With DFT-r2SCAN, we obtain for Mo2N (R-3m) an atomic volume of 12.0 Å³ per atom. Experimentally, Mo2N (I41/amd) has a volume of 11.76 Å³/atom (diffraction).
Calculations on tetragonal Sc₃Ir₂Sn (P4/mmm) with SevenNet-0 (machine-learned potential) yield an atomic volume of 19.0 Å³ per atom.
Calculations on Y3ScPt4 (P4/mmm) with DFT-PBEsol yield an atomic volume of 19.7 Å³ per atom.
Calculations on orthorhombic KAgO₂ (Pmmm) with SCAN yield an atomic volume of 15.5 Å³ per atom.
Calculations on cubic OsGa (Pm3̄m) with DFT-PBEsol yield an atomic volume of 13.7 Å³ per atom.
With DFT-r2SCAN, we obtain for monoclinic La₆As₂SbP₃ (C2/m) an atomic volume of 29.7 Å³ per atom.
Calculations on hexagonal RbScTe₂ (P6₃/mmc) (-0.8% biaxial strain parallel to (0001)) with DFT (LDA) yield an atomic volume of 31.0 Å³ per atom.
With DFT-PBEsol, we obtain for KPbSeI (R3m) an atomic volume of 34.7 Å³ per atom.